[PET-OMat-S (machine-learned potential)] NiCuAl6 (space group P-6m2): average volume per atom = 15.2 Å³ per atom
[PET-MAD-S 1.6+D3(BJ) (machine-learned potential)] M'-yttrium tantalate, -1.6% biaxial strain in the (001) plane: average volume per atom = 11.9 Å³ per atom [experiment: unstrained YTaO4 (P2/c): volume = 12.21 Å³/atom (diffraction)]
[DFT (PBEsol)] CeS (space group Fm-3m) (remark: doubtful): DOS within ~0.2 eV of E_F = 2.126 states/eV per atom
[DFT (PBEsol)] Hf₂TiVO₈ (space group Cm, No. 8), -1.5% uniaxial strain along [001]: average volume per atom = 13.1 Å³ per atom
[Tersoff (force field)] diamond cubic Si (space group Fd-3m): average volume per atom = 20.0 Å³ per atom [experiment: volume = 20.02 Å³/atom (300 K, diffraction)]
[PET-OMat-S (machine-learned potential)] NiCu₃Al₄ (space group Pmmm, No. 47): bulk modulus = 130 GPa
[SevenNet-l3i5 (machine-learned potential)] CsAgO (space group I4/mmm, No. 139), started as I4/mmm: average volume per atom = 28.7 Å³ per atom [experiment: volume = 26.96 Å³/atom (diffraction)]
[PET-MAD-S 1.6 (machine-learned potential)] AuHgSn8 (space group C222), +0.8% uniaxial strain along [100]: strain energy E_s = 0.203 meV/atom, σ (uniaxial, tension positive) = 0.310 GPa